DFT results

According to HSE03, the (100) surface of V3PtN (space group C2/m) (4.4 Å film) has a DOS near E_F (about ±0.2 eV) of 0.634 states/eV per atom.

At the r²SCAN level, Nb substituting for V (4-fold site) in Sc2VO5 (space group I-4) (1 in 5) shows a total magnetic moment per cell of 5 μ_B and a maximum atom-resolved spin moment of 1.013 μ_B.

At the DD-r2SCANH level, S-site Sb in ordered NaAlS0.5Se1.5 (space group #5) (1 of 6 replaced) (remark: doubtful) shows a calculated maximum gap around the Fermi energy of 2.364 eV.

According to GAM, Ti substituting for Ta (14-fold site) in Ta3W2Mo4 (space group P-3m1) (1 in 12) has a DOS near E_F (about ±0.4 eV) of 0.602 states/eV per atom.

At the GAM level, a (110)-oriented surface of NbRh (space group #11) (9.5 Å thick film) (remark: doubtful: it includes the strain energy of another functional's geometry) shows a surface energy per unit area of 2.54 J/m².

At the r²SCAN level, Sc-site Lu in Ga5RuSc (space group #123) (1 of 4 replaced) shows a ΔE_sub of -0.01 eV.

At the PBEsol+D3 level, a (100)-oriented surface of BeTe3Zn2 (space group #44) (6.3 Å thick film) shows an IP of 5.34 eV.

According to r2SCAN+SOC, BaPd2SbSn (space group #11) (remark: doubtful: it includes the strain energy of another functional's geometry) has a heat of formation of -0.83 eV/atom.

At the r²SCAN level, Fe-site Ni in Fe3IrSc2 (space group #166) (1 of 12 replaced) (remark: doubtful) shows a ΔE_sub of -0.16 eV.

According to HSE, the neutral Sn vacancy in ordered Si0.5Ge0.4Sn0.1 (space group #5) (pure-element reservoirs, 40-atom supercell) (remark: doubtful: it includes the strain energy of another functional's geometry) has a defect formation enthalpy ΔH_f of 3.94 eV.

At the GGA-PBEsol level, a neutral Pd-on-Mo antisite in MoPd4 (space group I4/m) (30-atom cell, Pd-rich) shows a defect formation enthalpy ΔH_f of -0.24 eV.

According to GGA-PBEsol, a (110)-oriented surface of Ta3VW2 (space group #123) (9.0 Å thick film) has a DOS near E_F (about ±0.2 eV) of 1.066 states/eV per atom.

At the HSE level, a (101)-oriented surface of Br4Cu2Zn (space group #121) (14.9 Å thick film) shows a surface energy per unit area of 0.08 J/m².

At the GGA-PBEsol level, the (100) surface of Ru4NiSi5 (space group C2/m) (17.6 Å film) shows a DOS near E_F (about ±0.2 eV) of 0.511 states/eV per atom.

According to r2SCANh, Mg3Nb6O11 (space group #164) has a calculated maximum gap around the Fermi energy of 1.159 eV and a calculated HOMO-LUMO energy gap ΔE_HL of 1.159 eV.

At the HSE12 level, Br4I2K2Ti (space group #12) shows a calculated bandgap of 2.81 eV.

In the lab, SrTiO3 (perovskite, I4/mcm) shows a band gap of 3.25 eV (single crystal, 8 K, time-gated photoluminescence). At the HISS level, Mg substituting for Sr in tetragonal SrTiO3 (space group I4/mcm) (1 in 8) shows a calculated maximum gap around the Fermi energy of 4.359 eV and a calculated HOMO-LUMO energy gap ΔE_HL of 4.359 eV.

At the r²SCAN level, a (010)-oriented surface of CdTe3Zn2 (space group #44) (13.2 Å thick film) shows an IP of 5.46 eV.

According to HSE, a neutral Pd antisite on the vanadium site in CuPdV2 (space group #123) (pure-element reservoirs, 32-atom supercell) (remark: doubtful: it includes the strain energy of another functional's geometry) has a defect formation enthalpy ΔH_f of -0.32 eV.

At the GGA-PBEsol level, a (100) film of Ni2InSn2 (about 9 Å thick ({100} on the underlying tetragonal axes), with Bi for the outermost Sn) shows a nearest-neighbor distance averaged over all atoms of 2.596 angstrom, a geometric thickness (center to center of the outermost atoms) of 7.180 angstrom and a distance from a substituent to the closest unsubstituted atom of the slab of 2.708 angstrom.

According to GGA-PBEsol, a (110)-oriented surface of Cr4V5Zn (space group #123) (4.1 Å thick film) has a DOS near E_F (about ±0.2 eV) of 1.272 states/eV per atom.

At the GGA-PBEsol level, a (110)-oriented surface of CsCl-type AsU (9.8 Å thick film) shows a surface energy per unit area of 1.16 J/m².

According to GGA-PBEsol, Ru5Co (space group R32) has a V/N of 12.8 A^3/atom.

At the rev-vdW-DF2 level, a (001)-oriented surface of LaRhSi2 (space group #63) (6.3 Å thick film) shows an electron work function of 4.02 eV.

At the r²SCAN level, Zr-site Nb in Au3Cu2Zr3 (space group #189) (1 of 9 replaced) shows a DOS near E_F (about ±0.4 eV) of 0.804 states/eV per atom.

According to optB88-vdW, a (010)-oriented surface of Se4Ti3 (space group #12) (8.7 Å thick film) has an electron work function of 4.57 eV.

At the r²SCAN level, a neutral O interstitial in Mo2Si (space group I4/mcm) (24-atom cell) shows a largest atomic shift in the host crystal of 0.240 angstrom.

According to LDA, a (11-20) film of SrSn2Ge2 (about 10 Å thick (on the ordered crystal's own axes)) has a DOS near E_F (about ±0.2 eV) of 0.532 states/eV per atom.

At the PBEsol+DMFT level, the neutral Ta vacancy in CoFeTaTi (space group #216) (32 atoms/cell) shows a maximum long-time d-shell magnetic moment in the paramagnetic phase of 0.690 μ_B and a largest instantaneous d-electron local moment of 1.781 μ_B.

Experiment gives NaZrS2 (R-3m) a = 3.666, c = 20.35 Å (Ia (α-NaFeO2 type), X-ray powder diffraction). According to r²SCAN, NaZrS2 (space group R-3m) has a unit-cell parameter a of 3.677 angstrom, a lattice constant c of 20.30 angstrom, a density ρ of 3.738 g cm⁻³, a nearest-neighbor distance averaged over all atoms of 2.667 angstrom and a smallest interatomic separation of 2.617 angstrom.

At the r²SCAN level, a (101)-oriented surface of Rh5SiZn4 (space group #123) (8.7 Å thick film) shows a surface energy per unit area of 2.19 J/m².

At the TPSS level, Ru-site Nb in CsCl-type RuTi (25% Nb substitution) shows a DOS near E_F (about ±0.4 eV) of 0.863 states/eV per atom.